Computed values

formula, space group, method, result, experiment
trigonal BaBiAu2Te2, P-3m1, optB86b-vdW, net magnetization 0.00 μB per atom, -
(10-2)-oriented triclinic Mg4Zr15O34 surface, P-1, r2SCAN, surface formation energy 1.24 J/m², -
orthorhombic CsTmCoS3, Cmcm, r2SCAN+rVV10, phonon MFP at 50% of cumulative κL at 300 K from the Boltzmann transport equation with r2SCAN 18.5 nm; proportion of heat-carrying phonon scattering due to four-phonon interactions in an r2SCAN BTE calculation at 300 K 13.3 %, -
rhombohedral CsAu3, R-3m, rev-vdW-DF2, crystallographic density Dx 9.72 g/cm³; decomposition energy ΔEd (compound minus competing phases) 15 meV atom⁻¹; total DOS at the Fermi energy 0.29 per eV per atom, -
orthorhombic AgGaTeS, Pna2_1, HSE06, calculated band-gap energy 1.65 eV, -
orthorhombic Cu2Si2As3P, Pmn2_1, r2SCAN, current spin polarisation (positive for majority spin) 0.00 %; minimum directional plasma frequency 2.77 eV; largest plasma energy ħω_p along any direction 3.91 eV; ρ × λ 21.4 10⁻¹⁶ Ω m²; ρ0λ along the optimal transport axis 15.3 10⁻¹⁶ Ω m²; (ρλ)_max (worst axis) 28.3 10⁻¹⁶ Ω m², -
hexagonal Ba3SiO, P6_3/m, HSEsol, mean atomic volume 29.7 Å³ per atom, -
In3S2, C2/m, r2SCAN, high-frequency dielectric constant 9.23; lowest zone-center optical phonon frequency 30 cm^-1; highest zone-centre vibrational frequency including the LO shift 282 cm^-1, -
rhombohedral LiGaTi2O6, R3, r2SCAN, calculated lowest direct bandgap 3.83 eV, -
orthorhombic Ba2UO5, Pnma, r2SCAN+U, bulk modulus 67 GPa, -
(100)-oriented orthorhombic BiSbO2S surface, Cmc2_1, r2SCAN, surface formation energy 0.28 J/m², -
orthorhombic TlBaNbO4, P2_12_12_1, r2SCAN, mean atomic volume 19.1 Å³ per atom, -
trigonal CdSiTe3, P-31m, r2SCAN+D3, formation energy per atom -0.17 eV atom⁻¹, -
monoclinic MoTe2, C2/m, r2SCAN+D4, formation energy per atom -0.29 eV atom⁻¹, "MoTe2 (P21/m): formation enthalpy = -0.2902 eV/atom (powder, 298.15 K, quoted from O'Hare and Hope)"
D022 TaNi3, I4/mmm, "r2SCAN, with independent particles", film extinction coefficient at 193 nm 2.39; film refractive index at 193 nm 1.11, -
orthorhombic Sn3SbTe2, Immm, r2SCAN+rVV10, mean atomic volume 30.3 Å³ per atom, -
HfZrAsTe, R3m, r2SCAN+rVV10, bulk modulus 110 GPa, -
(319)-oriented monoclinic Al9Sb7Te3 surface, Cm, r2SCAN+rVV10, surface formation energy 0.65 J/m², -
monoclinic PtSnO4, P2/c, r2SCAN, mean atomic volume 11.4 Å³ per atom, -
Cd(NH3)2Cl2, Cmm2, HSE06, calculated lowest direct bandgap 5.09 eV, -
trigonal ordered Ge0.5Si0.5As, P3m1, HSE06, calculated band-gap energy 0.69 eV, -
TlAgZn2As2Se6, I222, HSE06, calculated band-gap energy 1.88 eV, -
monoclinic BaAl2Sb4, C2/m, HSE06, calculated lowest direct bandgap 0.57 eV, -
NbSI2, C2, HSE06, calculated lowest direct bandgap 1.36 eV, -